formula & symmetry & system & observed & functional & remark & result \\
\hline
ScVC2 & R-3m & biaxial ε∥ = +0.75%, (0001) plane & - & LDA & - & N(E) within ~0.2 eV of EF 0.214 states/eV per atom; average Fermi velocity 3.967 10⁵ m/s; energy difference ΔE with respect to the unstrained lattice 1.594 meV atom⁻¹; ⟨σ∥⟩ (tension positive) 3.549 GPa \\
ZrTaNb2N4 & P3m1 & biaxial ε∥ = -2.4%, (0001) plane & - & PBE & - & N(E) within ~0.2 eV of EF 0.194 states/eV per atom \\
HfVN2 & P4/mmm & uniaxially strained by -3.6% along [100], zero transverse strain & - & PBE & not the ground state & N(E) within ~0.2 eV of EF 0.675 states/eV per atom; average Fermi velocity 3.926 10⁵ m/s; DOS spin polarization near EF 44.21 %; maximum local spin moment 1.153 μB; uniaxial stress σ (positive in tension) -18.22 GPa \\
Fe2Co2N & P4/mmm & biaxial ε∥ = +0.8%, (001) plane & - & LDA & - & N(E) within ~0.2 eV of EF 1.060 states/eV per atom; DOS spin polarization near EF -24.48 %; maximum local spin moment 2.219 μB \\
Fe6CoPt & P4/mmm & - & - & r2SCAN & - & N(E) within ~0.2 eV of EF 0.374 states/eV per atom; DOS spin polarization near EF -32.00 %; maximum local spin moment 3.095 μB \\
Fe2Pt3Ni3 & Cmmm & under 20 GPa pressure & - & r2SCAN & - & N(E) within ~0.2 eV of EF 0.509 states/eV per atom; DOS spin polarization near EF -51.70 %; maximum local spin moment 3.446 μB \\
L12 NbRu3 & - & - & - & r²SCAN+rVV10 & - & N(E) within ~0.2 eV of EF 1.045 states/eV per atom; average Fermi velocity 5.179 10⁵ m/s; arithmetic mean of the Voigt and Reuss shear moduli 139.5 GPa; Hill Young's modulus EH 361.7 GPa; C11 416.9 GPa; C12 235.1 GPa \\
Li2Be2CTe & P4mm & under 20 GPa pressure & - & LDA & - & N(E) within ~0.2 eV of EF 0.181 states/eV per atom \\
MnPtSb & F-43m & - & ordered moment = 4.02 μB (for Mn, XMCD sum rules) & PBEsol & - & N(E) within ~0.2 eV of EF 0.308 states/eV per atom; average Fermi velocity 6.964 10⁵ m/s; DOS spin polarization near EF 67.67 %; maximum local spin moment 3.768 μB \\
ZrN (zirconium nitride) & Fm-3m & using the TiN cell parameters & unstrained ZrN (cubic rocksalt, Fm-3m): shear modulus = 157 GPa; unstrained ZrN (fcc, Fm-3m): Young's modulus = 510 GPa & PBE & - & N(E) within ~0.2 eV of EF 0.263 states/eV per atom; average Fermi velocity 12.06 10⁵ m/s; arithmetic mean of the Voigt and Reuss shear moduli 244.6 GPa; Hill Young's modulus EH 648.3 GPa; C11 1379 GPa; C12 236.3 GPa \\
WCu & R-3m & biaxial ε∥ = -0.75%, (0001) plane & - & PBEsol & - & N(E) within ~0.2 eV of EF 0.593 states/eV per atom; average Fermi velocity 6.006 10⁵ m/s; energy difference ΔE with respect to the unstrained lattice 3.045 meV atom⁻¹; ⟨σ∥⟩ (tension positive) -4.640 GPa \\
MnBiFe2O6 & R3 & at 3 GPa & - & PBE & - & N(E) within ~0.2 eV of EF 0.600 states/eV per atom; DOS spin polarization near EF 7.39 %; maximum local spin moment 3.622 μB \\